Crystal & Space group & System & Method & Remark & Result & experiment \\
\hline
LaPtGe & P$\bar{6}$m2 & - & the RPA on formation and cohesion (on PBEsol's orbitals) & - & formation energy from exact exchange plus RPA correlation (EXX+RPA) -1.05 eV/atom & - \\
LiMnH$_{2}$F$_{6}$ & P$\bar{1}$ & - & r2SCAN+rVV10 & the magnetic order is undecided & largest local moment 3.18 Bohr magnetons; saturation magnetic polarisation J$_{s}$ 0.00 T; magnetic energy difference ΔE = E$_{other}$ − E$_{FM}$ (lowest-energy other order) -0.3 meV per magnetic atom & - \\
K$_{4}$BeP$_{2}$ & R$\bar{3}$m & - & G0W0 with the Bethe-Salpeter equation (from r2SCAN) & - & theoretical G0W0+BSE optical gap 2.17 eV; lowest direct exciton energy (G0W0+BSE) 2.19 eV; theoretical exciton binding energy E$_{b}$ accounted for in the optical band gap 0.33 eV & - \\
VW2C3 & R-3m & - & r²SCAN & - & crystal density 12.72 g/cm^3; energy relative to competing phases 55 meV per atom; cohesive energy of the solid 7.51 eV/atom; electronic density of states at the Fermi level N(E$_{F}$) 0.32 per eV per atom & - \\
Mn2WSi & Fm-3m & - & GGA-PBE & - & net spin moment 0.0 Bohr magnetons per atom & - \\
K$_{2}$S$_{2}$O$_{7}$ & C2/c & - & r2SCAN+rVV10 & - & volume per atom 14 Å3/atom & volume 14.95 Å³/atom (diffraction) \\
Na$_{2}$Zn$_{2}$Ti$_{2}$O$_{7}$ & P1 & - & r2SCAN+U & - & crystal density 3.97 g/cm^3; energy relative to competing phases 83 meV per atom & - \\
NdYOs$_{3}$Si$_{3}$ & P4/nmm & NSP calculation & r²SCAN & - & crystal density 10.16 g/cm^3; electronic density of states at the Fermi level N(E$_{F}$) 0.611 per eV per atom & - \\
RuPS & P2$_{1}$/c & start: r²SCAN & GW (G0W0@r2SCAN) & - & theoretical energy band gap 1.8 eV & - \\
Ac$_{2}$NiCoO$_{6}$ & R$\bar{3}$ & - & HSE & - & largest local moment 1.63 Bohr magnetons; saturation magnetic polarisation J$_{s}$ 0.30 T; magnetic energy difference ΔE = E$_{other}$ − E$_{FM}$ (lowest-energy other order) 7 meV per magnetic atom & - \\
Bi3O3(OH)F2 & P1 & - & HSE06 with spin-orbit coupling & - & HSE06 band-gap energy (SOC included) 3.79 eV; HSE06 spin splitting at the valence band maximum 73 meV; HSE06 spin splitting at the conduction band minimum 326 meV; α$_{R}$ (CBM, HSE06) 1.32 eV Å; fraction of the CBM spin texture along a single axis (HSE06) 85 %; overall proportion of CBM spin polarization along one axis from HSE06 85 % & - \\
Ca3TlN & Pm-3m & - & r²SCAN & - & modulus of rigidity (G) 37 GPa; Young's modulus (Y) 91 GPa & - \\
PbS$_{2}$O$_{7}$ & P$\bar{1}$ & - & r2SCAN+rVV10 & - & theoretical energy band gap 5.4 eV & - \\
HoAu$_{4}$ & Pnma & - & GGA-PBE & - & heat of formation -0.6 eV/atom & - \\
SiNH & Pca2$_{1}$ & - & evGW0 & - & theoretical energy band gap 7.7 eV & - \\
Cs$_{4}$BaU$_{3}$O$_{12}$ & Im$\bar{3}$ & - & GGA-PBEsol & - & heat of formation -2.8 eV/atom & - \\